1. ilmenite CdTiO3: r²SCANh static permittivity 19.9 [measured: static permittivity = 27 (powder, in the basal plane, infrared reflectance)]
2. rhombohedral MgZr(BO3)2 (R-3, no. 148), temperature: 300: DFT-HSE06 lattice thermal conductivity along c at 300 K by the Boltzmann equation in HSE06 7.00 W/(m K)
3. W2As4Te3Se (Pm), carriers: holes: HSE06 with spin-orbit coupling where it matters, at 300 K density-of-states mass of the holes in HSE06 0.79 mₑ
4. tetragonal Nb9Bi (P4/nmm, no. 129), (001) surface plane: DFT-r2SCAN surface energy 0.14 J/m²
5. hexagonal Zr2N2Te (P6_3/mmc, no. 194): DFT-HSE06 calculated band gap 0.00 eV
6. trigonal HgCd2SeS2 (P3m1, no. 156): r²SCAN+rVV10 energy of formation -0.58 eV per atom
7. Na2LiTaNb2O6 (P-6m2): DFT-r2SCAN volume 10.5 Å³ per atom
8. tetragonal HfZnAl2 (P4/mmm, no. 123), spin-orbit: if heavy: the Boltzmann equation for a metal (r²SCAN, scaled by Ziman's formula, with PBEsol's spin-orbit correction) phonon-limited resistivity at 77 K by Ziman's formula in r2SCAN, with any correction for spin-orbit coupling 0.80 μΩ cm
9. ScB3 (P6/mmm): DFT-r2SCAN root-mean-square Fermi velocity 3.85 10⁵ m/s, plasma frequency along a 3.48 eV, plasma frequency along b 3.48 eV, plasma frequency along c 2.81 eV
10. cubic Y4PtGa12 (Im-3m, no. 229): DFT-r2SCAN shear modulus 62 GPa, Young's modulus 150 GPa
11. orthorhombic MgB2C2 (Cmce, no. 64), temperature: 300: Boltzmann equation in r²SCAN mean lattice thermal conductivity in r2SCAN at 300 K 25.2 W/(m K), lattice thermal conductivity in its worst direction at 300 K by the Boltzmann equation in r2SCAN 10.74 W/(m K), ratio of the best direction's lattice thermal conductivity to the worst's at 300 K by the Boltzmann equation in r2SCAN 3.25, mean width of the phonons, as a share of their frequency, at 300 K by the Boltzmann equation in r2SCAN 0.75 %, share of the lattice thermal conductivity that is tunnelling between modes at 300 K by the Boltzmann equation in r2SCAN 7.29 %
12. rhombohedral MgAl2TiO6 (R3, no. 146): r²SCAN+U density 3.96 g/cm³, energy above competing phases 43 meV/atom
13. orthorhombic Ho3Fe4Ge4 (Immm, no. 71): DFT-r2SCAN energy of formation -0.53 eV per atom
14. Pb2TiO4 (P42/mbc): DFT-HSE06 energy of formation -1.99 eV per atom
15. tetragonal AuAlSnTe4 (I-4, no. 82): DFT-r2SCAN energy of formation -0.29 eV per atom
16. tetragonal ZnBeTe2 (I-42d, no. 122), temperature: 300, mass of: Zn, mass: 24.3: Boltzmann equation in r²SCAN+rVV10, with Zn's mass set to 24.3 share of the lattice thermal conductivity that is tunnelling between modes at 300 K by the Boltzmann equation in r2SCAN, with one element's mass changed 0.84 %, share of the heat-carrying phonons' scattering that is by four-phonon collisions at 300 K by the Boltzmann equation in r2SCAN, with one element's mass changed 18.5 %, free path beyond which half of the heat is carried at 300 K by the Boltzmann equation in r2SCAN, with one element's mass changed 155.8 nm, lattice thermal conductivity along a at 300 K by the Boltzmann equation in r2SCAN, with one element's mass changed 33.37 W/(m K), lattice thermal conductivity along b at 300 K by the Boltzmann equation in r2SCAN, with one element's mass changed 33.37 W/(m K), lattice thermal conductivity along c at 300 K by the Boltzmann equation in r2SCAN, with one element's mass changed 29.29 W/(m K)
17. tetragonal Cd2In3AlGe2P8 (P-4, no. 81): DFT-HSE06 energy of formation -0.29 eV per atom
18. MnP-type IrSi (Pnma, no. 62): DFT-PBEsol density 13.07 g/cm³, energy above competing phases -36 meV/atom, states at Fermi level 0.37 per eV per atom [measured: density = 13.067 g/cm³ (MnP type, X-ray density)]
19. rhombohedral CaFeSn(PO4)3 (R3c, no. 161): DFT-HSE06 free path beyond which half of the heat is carried at 300 K by the Boltzmann equation in HSE06 27.8 nm, share of the heat-carrying phonons' scattering that is by four-phonon collisions at 300 K by the Boltzmann equation in HSE06 26.1 %
20. monoclinic PtPHS (Pc, no. 7): r²SCAN with the gap of HSE06, with independent particles film's extinction coefficient k at 248 nm 1.51, film's refractive index n at 248 nm 3.12
21. beta′-LiNiPO4: harmonic phonons (r²SCAN+U, with PBEsol+U's Born charges) lowest optical phonon at Γ (negative if imaginary) by r2SCAN+U 145 cm⁻¹, mean phonon frequency by r2SCAN+U 477 cm⁻¹, zero-point energy by r2SCAN+U 88.6 meV per atom, top of the phonon spectrum by r2SCAN+U 1179 cm⁻¹
22. orthorhombic Ge2SeS (Pmc2_1, no. 26): DFT-r2SCAN electrons' distance to the next band at their edge 1.59 eV, holes' least distance to the next band, among the states near their edge 0.07 eV, hole mass in the lightest direction 0.45 mₑ, hole mass in the heaviest direction 1.21 mₑ, distance from the holes' edge to the other spin's 0.00 eV, holes' distance to the next band at their edge 0.56 eV
23. trigonal Mn2TiO6 (P-31m, no. 162): r²SCAN+U, quasi-harmonic to first order mean linear thermal expansion at 300 K by r2SCAN+U 6.1 10⁻⁶/K, mean linear thermal expansion from 300 to 1000 K by r2SCAN+U 7.8 10⁻⁶/K, mean Grüneisen parameter at 300 K by r2SCAN+U 1.40, thermal pressure coefficient at 300 K by r2SCAN+U 4.31 MPa/K
24. rhombohedral NaNbO3 (R3c, no. 161): DFT-PBEsol calculated band gap 2.73 eV [measured: NaNbO3 (Pbcm): optical gap = 3.5 eV (at an unstated temperature, by electron energy-loss spectroscopy, on a polycrystal)]
25. orthorhombic GdBiFe2O6 (Pmc2_1, no. 26), (100) surface plane: DFT-r2SCAN ionization potential 4.92 eV
26. hexagonal Y3AlSi5 (P-62m, no. 189), spin-orbit: if heavy: linear response in r²SCAN electron-phonon coupling λ in r2SCAN, with any correction for spin-orbit coupling 0.69
27. monoclinic TaW2GeSi5 (C2, no. 5): Meep, on r²SCAN (remark: a lower bound) wire-grid extinction ratio at 365 nm 67.6 dB
28. orthorhombic BaRe2Si2 (Fddd, no. 70): r²SCAN, with independent particles film's extinction coefficient k at 193 nm 1.98, film's refractive index n at 193 nm 1.85, thickness for an optical density of 3 at 193 nm 54 nm
29. rhombohedral BaTeO3 (R3m, no. 160): DFT-r2SCAN net moment 0.00 μB per atom
30. trigonal ScAl5N5 (P3m1, no. 156): r²SCAN, from the optical spectrum plasma energy of the free electrons 2.02 eV
31. LiMo2O6 (R3): G0W0 from r²SCAN narrowing of the bands at the Fermi level by G0W0 from r2SCAN 5 %, occupied bandwidth by G0W0 from r2SCAN 0.74 eV, quasiparticle weight Z at the Fermi level by G0W0 from r2SCAN 0.64
32. hexagonal CuRhO2 (P6_3/mmc, no. 194): DFT-r2SCAN volume 11.7 Å³ per atom [measured: CuRhO2 (R-3m): volume = 11.71 Å³/atom (diffraction)]